Computed values

Formula	Symmetry	System	Method	Remark	Result	lab value
lithium uranium oxide Li<sub>2</sub>UO<sub>4</sub>	C2/m	-	DFT-r2SCAN	-	atomic volume 12.0 Å³ per atom	Li2UO4 (Pnma): volume 11.73 Å³/atom (diffraction)
zirconium germanide ZrGe	Cmcm	-	DFT-r2SCAN	-	atomic volume 19.9 Å³ per atom	-
bismuth sulfide Bi<sub>2</sub>S<sub>3</sub>	R-3m	-	r2SCAN, of the electrons alone, at long wavelengths	-	birefringence 0.867; RI 3.429	-
rubidium indium oxide Rb<sub>2</sub>In<sub>4</sub>O<sub>7</sub>	P-31m	-	DFT-r2SCAN	-	atomic volume 15.7 Å³ per atom	-
Li6PbSi	P3m1	-	DFT-PBEsol	-	density 3.42 g cm⁻³; N(E<sub>F</sub>) 0.24 per eV per atom	-
thallium fluoride TlF	P4/nmm	-	DFT-HSE06	-	calculated band gap E<sub>g</sub> 3.61 eV	-
Al<sub>5</sub>Si<sub>5</sub>C<sub>5</sub>N<sub>4</sub>	P3m1	-	DFT-r2SCAN	-	magnetization M 0.00 μB/atom	-
tantalum nickel telluride TaNiTe<sub>2</sub>	Pmna	-	r2SCAN+rVV10	-	density 9.07 g cm⁻³; decomposition energy ΔE<sub>d</sub> (compound minus competing phases) -4 meV/atom; crystal binding energy relative to isolated atoms 4.98 eV per atom; N(E<sub>F</sub>) 0.41 per eV per atom	-
Li<sub>2</sub>IrPt intermetallic	P-6m2	-	r2SCAN, from the Fermi surface	-	mean plasma energy ħω_p 6.95 eV	-
HfZrSiCl2	P3m1	-	r2SCAN+rVV10, from the optical spectrum	-	free-carrier plasma energy 3.79 eV	-
K2MgBr4	I4/mmm	-	the Bethe-Salpeter equation (on r2SCAN's bands)	-	lowest singlet exciton binding energy from the Bethe–Salpeter equation 0.773 eV; splitting between the lowest singlet and the lowest bright exciton 0.000 meV; E(first non-dark singlet) − E(S<sub>1</sub>) 0.000 meV; total oscillator strength f<sub>tot</sub> of the first bright exciton 3.38 per nm³; oscillator strength f of the lowest-energy bright exciton, maximized over light polarization 5.1 per nm³; E(S<sub>1</sub>) − E(T<sub>1</sub>) 139.0 meV	-
HfV<sub>2</sub> intermetallic	I4<sub>1</sub>/amd	-	DFT-r2SCAN	-	magnetization M 0.00 μB/atom	-
strontium gold telluride Sr<sub>3</sub>Au<sub>2</sub>Te<sub>2</sub>	R-3m	-	DFT-PBE	-	min. plasma freq. over all directions 0.03 eV; free-carrier plasma frequency along the direction where it is highest 2.39 eV; rms Fermi velocity 7.78 10⁵ m/s; ρλ 107.5 10⁻¹⁶ Ω m²; resistivity times electron mean free path along the axis where the product is smallest 71.7 10⁻¹⁶ Ω m²; majority-minus-minority spin polarisation of the current 0.0 %	-
SrMgSbH	P3m1	-	DFT-HSE06	-	calculated min. direct gap 2.87 eV; density 4.16 g cm⁻³	-
LiCuO2	P21/c	-	r2SCAN+rVV10	without LO-TO splitting	highest phonon wavenumber at q = 0 (without LO–TO splitting) 642 cm⁻¹	-
rubidium uranium titanium oxide Rb<sub>2</sub>UTiO<sub>6</sub>	P4/nmm	-	DFT-r2SCAN	-	magnetization M 0.00 μB/atom	-
Na<sub>2</sub>AuBi intermetallic	Cmcm	temperature: 600, doping: 19	scattering in proportion to the density of states in r2SCAN with spin-orbit coupling	-	thermoelectric power for 10¹⁹ electrons/cm³ at 600 K in the DOS scattering model -235 μV/K; thermoelectric power for 10¹⁹ holes/cm³ at 600 K in the DOS scattering model 173 μV/K	-
cesium lanthanum sulfide CsLaS<sub>2</sub>	R-3m	window: 120 400	DFT-r2SCAN	-	position of the strongest Raman peak between 120 and 400 cm⁻¹ 185 cm⁻¹; dS/dΩ of the strongest Raman line within 120–400 cm⁻¹ 280.7 10⁻⁹ per cm and steradian; Raman efficiency summed over all non-longitudinal modes between 120 and 400 cm⁻¹ 317.3 10⁻⁹ per cm and steradian; fraction of the full spectrum's integrated Raman intensity due to the strongest line from 120 to 400 cm⁻¹ 88 %; highest Γ-point phonon frequency without LO–TO splitting 243 cm⁻¹	-
2H-NbS2	P63/mmc	no spin	DFT-r2SCAN	-	atomic volume 20.2 Å³ per atom	-
thorium titanium oxide ThTi<sub>2</sub>O<sub>6</sub>	C2/m	-	DFT-HSE06	-	calculated min. direct gap 4.96 eV	-
Mg<sub>2</sub>P<sub>2</sub>Se<sub>6</sub>	R-3	-	HSE06+D3	-	calculated min. direct gap 3.00 eV; density 4.33 g cm⁻³; decomposition energy ΔE<sub>d</sub> (compound minus competing phases) -91 meV/atom	-
BeGa<sub>4</sub>As<sub>4</sub>Te	R3m	-	DFT-r2SCAN	-	ΔH<sub>f</sub> -0.45 eV per atom	-
lithium tin oxide Li<sub>2</sub>SnO<sub>3</sub>	C2/c	-	DFT-r2SCAN	-	maximum eigenvalue of the hole effective-mass tensor 10.08 m_e; vertical energy spacing from the valence band edge to the next band below 0.22 eV; minimum energy separation to the next conduction band for states near the CBM 3.89 eV; minimum energy spacing between the highest and second-highest valence bands near the band edge 0.09 eV; abs(E<sub>c</sub>↑ − E<sub>c</sub>↓) 0.00 eV; magnitude of the exchange splitting of the valence band edge 0.00 eV	-
Hf2B2H	P-6m2	-	rev-vdW-DF2	-	magnetization M 0.00 μB/atom	-